Computed values

triclinic C2N2Se2Sn (P-1) / GW (G0W0 from r2SCAN) / calculated smallest valence-to-conduction band gap at the same k-point: 3.554 eV
monoclinic PbSn5Te6 (C2/m) / PET-OMAD-S (machine-learned potential) / bulk modulus: 45 GPa
triclinic Br2I2Li2Zn (P1), uniaxial strain ∥ [010]: +2% / GLLB-SC / hole effective mass (harmonic mean over directions): 1.354 mₑ
B20 manganese monogermanide, (111) biaxial strain, ε = -1% / HSE / magnetic moment: 1.31 μ_B/atom [measured: unstrained MnGe (cubic B20 (FeSi type), P213): saturation moment per atom = 1 μB (ceramic, high-field magnetisation)]
orthorhombic C2Ge2Si (Ima2) / r²SCAN / enthalpy of formation: 0.67 eV atom⁻¹
tetragonal Ag2Co2Ni (I4mm) / PET-OMat-S (machine-learned potential) / bulk modulus: 131 GPa
monoclinic Cu5Mn3 (P2/m) / HSE (remark: doubtful: it includes the strain energy of another functional's geometry) / enthalpy of formation: 0.13 eV atom⁻¹
tetragonal HfMg4Sc6Zr (I4/mmm), (001) biaxial strain, ε = -1% / GGA-PBEsol / volume per atom: 22.6 Å3/atom
trigonal Cd2SeTe (P3m1) / LDA / volume per atom: 30.5 Å3/atom
SeO2 (Pmc21), +1% biaxial strain in the (010) plane / DSH / calculated smallest valence-to-conduction band gap at the same k-point: 6.716 eV / median optical transition energy: 10.27 eV
YMnPdP2 (I-4m2), on the lattice of YMnNiP2 / HSE / average DOS within approximately ±0.2 eV of the Fermi level: 0.250 states/eV per atom
hexagonal Au5Mg (P-62m) / HSE12 / average DOS within approximately ±0.2 eV of the Fermi level: 0.212 states/eV per atom
monoclinic C16H6F4N2O2 (P21/c) / rVV10 / volume per atom: 10.1 Å3/atom [measured: volume = 10.29 Å³/atom (100 K, diffraction)]
MoIr3Pt4 (I4/mmm) / r2SCAN-L / volume per atom: 15.2 Å3/atom
trigonal AgF6KPt (P312), (0001) biaxial strain, ε = +2% / GGA-PBEsol / median optical transition energy: 6.883 eV / ΔE vs. the undeformed cell: 2.536 meV atom⁻¹ / average in-plane stress (σ_xx + σ_yy)/2 (tensile > 0): 1.239 GPa
monoclinic Ag4Sb (C2/m) / optB86b-vdW / average DOS within approximately ±0.2 eV of the Fermi level: 0.284 states/eV per atom
orthorhombic Ba3Mn2O5 (Immm) / GGA-PBEsol / magnetic moment: 0.69 μ_B/atom
Mn3CP (Cmcm) / r²SCAN / magnetic moment: 1.46 μ_B/atom
tetragonal AsMnPd5 (P4/mmm), (001) biaxial strain, ε = -3% / GGA-PBEsol (remark: not the ground state) / strain along the (001) plane normal: 3.699 %
C15 Fe2Zr (Fd-3m) / GGA-PBEsol / density ρ: 8.140 g/cm³ / mean nearest-neighbour (NN) spacing: 2.587 angstrom / unit-cell parameter a: 6.918 angstrom / mean bond length between the Zr site and its 16 nearest neighbours: 2.900 angstrom [measured: density = 7.7 g/cm³, a = 7.065 Å (C15)]
alpha-oxygen (O), -4.5% biaxial strain in (100), no Poisson relaxation / LDA / largest atomic spin magnetic moment: 0.806 μ_B
rhombohedral BiNa2O6Ta (R3) / GGA-PBEsol / enthalpy of formation: -1.94 eV atom⁻¹
Al2BNP2 (Cm) / RPA@r2SCAN / enthalpy of formation: -0.70 eV atom⁻¹
VHfS4 (I-4), spins ferromagnetic / HSE12s / largest atomic spin magnetic moment: 1.096 μ_B
TaWMo2Se8 (P-6m2) / LDA / average DOS within approximately ±0.4 eV of the Fermi level: 0.209 states/eV per atom
TaMoSi2C4 (P3m1), P3m1 order with 10% unlike pairs / r²SCAN / calculated energy band gap: 0.00 eV
Cr3Te2Se2 (C2/m) / GGA-PBEsol / polycrystalline P-wave velocity: 3.726 km s⁻¹ / v_t (polycrystal): 2.101 km s⁻¹ / Θ_D (elastic): 250.6 K
rhombohedral SSe2Y2 (R3m) / SevenNet-l3i5+D3(BJ) (machine-learned potential) / VRH shear modulus G: 16.80 GPa / aggregate Young's modulus Y (VRH): 44.29 GPa / C11: 91.84 GPa / C12: 30.55 GPa / C13: 23.82 GPa / C33: 47.41 GPa
orthorhombic BiSbO4 (bismuth antimonate) (Cmc21) / GGA-PBEsol / VRH shear modulus G: 64.06 GPa / aggregate Young's modulus Y (VRH): 159.4 GPa / Hill-averaged Poisson ratio: 0.245 / polycrystalline P-wave velocity: 4.809 km s⁻¹ / v_t (polycrystal): 2.797 km s⁻¹
C12H4F4Cl2O2 (P-1), at 3 GPa / r2SCAN+D3(BJ) / unit-cell parameter a: 5.232 angstrom / length of lattice vector b: 5.293 angstrom / c-axis lattice parameter: 9.364 angstrom / density ρ: 2.143 g/cm³ / mean nearest-neighbour (NN) spacing: 1.265 angstrom / shortest C–X distance (X in the first shell): 1.079 angstrom
hexagonal CaGaSn (P63/mmc) / r²SCAN / enthalpy of formation: -0.59 eV atom⁻¹
NaGaCl3Br (Cm) / r²SCAN / shortest Br–X distance (X in the first shell): 2.330 angstrom / longest Br bond length in the first coordination shell: 2.330 angstrom